First-principles data

When a neutral sulfur vacancy (site 4 of 7) in ordered TiMoS3.5Te0.5 [P3m1, no. 156] (36-atom simulation cell, with respect to the elemental phases) is calculated with r2SCAN+D3(BJ)-ATM (remark: doubtful: it includes the strain energy of another functional's geometry), the E_f is 3.51 eV.

When the (11-20) surface of HfZrCu6 [R-3] (7.4 Å film) is calculated with HSE (remark: doubtful: it includes the strain energy of another functional's geometry), the surface formation energy is 1.68 J/m^2.

When a neutral carbon interstitial in Ta2VMoC2 [P3m1, no. 156] (24-atom simulation cell, with respect to the elemental phases) is calculated with HSE (remark: doubtful: it includes the strain energy of another functional's geometry), the E_f is -0.17 eV.

When the (001) surface of ordered Ga0.5Al0.5Cl2 [P21/c, no. 14] (t_film = 14.1 Å) is calculated with r²SCAN, the computed Eg^dir is 4.868 eV.

We ran MACE-MPA-0 (machine-learned potential) on KAuSe2 [P4/mbm, no. 127] and found that its cell volume per atom is 30.1 Å³ per atom. Experimentally, it has a volume of 27.16 Å³/atom (diffraction).

When the (110) surface of Ta5Nb4Pt [P4/mmm] (9.3 Å film) is calculated with r²SCAN, the electron work function is 4.64 eV.

When ordered Li3As0.5Sb0.5 [P-6m2, no. 187] is calculated with rVV10, the electron band mass is 0.29 m_0.

When Zr4SiC2 [P21/m, no. 11] is calculated with SOGGA, the electronic density of states near the Fermi level (within about 0.4 eV) is 0.500 states/eV per atom.

When Co substituting for Ta (4-fold site) in Ta5B2P [Fmmm] (1 in 20) is calculated with r2SCAN+rVV10, the electronic density of states near the Fermi level (within about 0.4 eV) is 0.269 states/eV per atom, the spin polarisation of the electronic states near the Fermi level is -4.74 %, the M_tot per cell is 1.003 μ_B and the largest local magnetic moment (spin contribution) is 1.060 μ_B.

We ran HSEsol on a film, in (110) orientation, of Nb4Mo (≈10-Å-thick layer, film plane {310} in the underlying cubic frame) and found that its computed band gap is 0.00 eV.

We ran HSE on a neutral Cu interstitial in AuAgF6 [P312] (24-atom cell) and found that its computed energy of the lowest unoccupied state relative to the highest occupied state is 0.298 eV, its M_tot per cell is 1 μ_B and its largest local magnetic moment (spin contribution) is 0.792 μ_B.

When the (11-20) surface of La2FePdO6 [R-3, no. 148] (t_film = 11.3 Å) is calculated with HSE (remark: not the ground state), the ionization energy is 5.24 eV.

When Sb substituting for Te (site 7 of 7) in Cd2Zn5Te7 [P1] (1 in 14) is calculated with HSE, the computed widest band gap in the vicinity of the Fermi level is 1.691 eV and the computed energy of the lowest unoccupied state relative to the highest occupied state is 0.000 eV.

We ran GGA-PBEsol on the (100) surface of Ca2Au2Cu [Immm, no. 71] (t_film = 8.4 Å) (remark: doubtful) and found that its electronic density of states near the Fermi level (within about 0.2 eV) is 0.502 states/eV per atom.

We ran r²SCAN on sodium incorporated on the platinum sublattice in VPt3 [Pm-3m, no. 221] (1 out of 24) and found that its a-axis length is 3.903 Å, its mean dopant–neighbour distance over the 12 closest atoms is 2.777 Å and its ΔV/V (per-atom volumes) is 0.347 %.

When neutral gallium on the nitrogen site in Y2ScGaN [P4/mmm, no. 123] (30 atoms/cell) is calculated with HSE, the electronic density of states near the Fermi level (within about 0.4 eV) is 0.410 states/eV per atom.